First-principles data

DFT-PBEsol gives Cd4SSe2Te (Cm) a volume per atom of 29 Å3/atom. DFT-PBE predicts that a freestanding sheet of WSSe (remark: doubtful) has a CBM depth below vacuum of 3.4 eV. DFT-PBEsol predicts that Pb$_{2}$ZnSe$_{3}$ (No. 156) has a volume per atom of 31 Å3/atom. revPBE predicts that CoCu (No. 59) has a net magnetization of 0.8 μ_B/atom. rev-vdW-DF2 gives InBr (Cmcm) (-1% uniaxial strain along [100]) a volume per atom of 32 Å3/atom. In the lab, unstrained InBr (Cmcm) shows a volume of 32.67 Å³/atom (diffraction). GFN1-xTB (tight binding) predicts that HfSi3C4 (Pm) (at 3 GPa) (remark: doubtful: it relaxed to a cell whose proportions differ from the given one's by over 8%) has a mean density of states in a window of roughly ±0.2 eV centred on E$_{F}$ of 0.396 states/eV per atom. SevenNet-l3i5 (machine-learned potential) predicts that NaAlPb (P4/nmm) (remark: without LO-TO splitting) has a maximum zone-center phonon frequency (no LO-TO splitting) of 184 1/cm. PET-OMAD-S (machine-learned potential) predicts that InGaN$_{2}$ (No. 156) has a volume per atom of 13 Å3/atom. DFT-PBE gives IrNi$_{7}$Ge$_{2}$Si$_{6}$ (No. 6) (+3% biaxial strain in the (001) plane) a mean density of states in a window of roughly ±0.4 eV centred on E$_{F}$ of 0.309 states/eV per atom, an E$_{strained}$ − E$_{unstrained}$ of 18.13 meV/atom and an average in-plane stress (tensile positive) of 6.993 GPa. DFT-PBE predicts that VRhAl (No. 189) has an a-axis lattice constant of 7.259 Å and a c-axis length of 2.783 Å. DFT-PBEsol predicts that Ti$_{2}$NbVO$_{8}$ (No. 71) (-2.4% biaxial strain in the (010) plane, other dimensions held) has a mean NN distance of 1.924 Å, a min. Ti–1NN distance of 1.920 Å and a longest Ti–neighbour distance in the first coordination sphere of 1.951 Å. PBE+U gives In$_{2}$Al$_{2}$V$_{2}$O$_{9}$ (No. 55) an a-axis lattice constant of 7.696 Å, a b-axis length of 7.729 Å and a c-axis length of 6.122 Å.